Sn2CdTeS2 (Cmcm) / r2SCAN meta-GGA / volume 27 Å³ per atom
Ti4C2O (C2/m) / r2SCAN meta-GGA / volume 11 Å³ per atom
Sc8P4Se3S (Fmm2) / DFT (PBEsol) / volume 19 Å³ per atom
Ga2TeSe (Pnma) / DFT-LDA / volume 27 Å³ per atom
tetragonal ordered ZnS$_{0.2}$Se$_{0.8}$ (#82) / PET-MAD-S 1.6 (machine-learned potential) / volume 22 Å³ per atom
Ti3Se (Pm-3n) / SG4 / volume 15 Å³ per atom
hexagonal Rb$_2$NaAs (#194) / DFT (PBEsol) / volume 35 Å³ per atom
IrPd2Zn5 (I4/mmm) / DFT (PBEsol) / volume 14 Å³ per atom
tetragonal WAu$_4$ (#87) / r2SCAN meta-GGA / volume 17 Å³ per atom
wurtzite GaP (P63mc) / vdW-DF2 / volume 23 Å³ per atom [expt.: GaP (F-43m): volume 20.24 Å³/atom (diffraction)]
tetragonal CaCu$_4$Zn$_4$ (#87) / DFT (PBEsol) / volume 16 Å³ per atom
Y5AuSe4 (I4/m) / r2SCAN meta-GGA / volume 25 Å³ per atom